| Compound | Space group | Case | measured | Functional | Volume per atom [Å³ per atom] |
|---|---|---|---|---|---|
| monoclinic Ag₄Cu₅O₁₀ | C2/m | - | - | r2SCAN meta-GGA | 12.0 |
| tetragonal ThTi₆N₂ | P4̄2₁m | - | - | r2SCAN meta-GGA | 15.8 |
| rhombohedral WMo₂N₆ | R32 | - | - | r2SCAN meta-GGA | 9.5 |
| monoclinic AuWSe₃ | P2₁/m | - | - | r2SCAN+rVV10 | 22.2 |
| hexagonal ZrNb₄N₆ | P6₃22 | non-spin-polarized | - | r2SCAN meta-GGA | 11.4 |
| triclinic Au₂Ga₂SiO₄ | P1 | - | - | r2SCAN meta-GGA | 14.4 |
| orthorhombic Ba₂CaRuSb₃ | Cmcm | - | - | r2SCAN meta-GGA | 33.6 |
| tetragonal MgZnPt₂S₄ | P4̄m2 | - | - | r2SCAN+rVV10 | 19.7 |
| InZrSbO6 | Pnc2 | - | - | r2SCAN+rVV10 | 12.1 |
| Gd2S3-type Y₂O₃ | Pnma | - | Y2O3 (Ia-3): volume = 14.89 Å³/atom (diffraction) | r2SCANh | 12.7 |
| monoclinic Ca₄AuSb₃ | P2₁/m | - | - | r2SCAN meta-GGA | 31.4 |
| tetragonal TlAgSe | P4/nmm | - | TlAgSe (Pnma): volume = 25.11 Å³/atom (diffraction) | r2SCAN meta-GGA | 25.9 |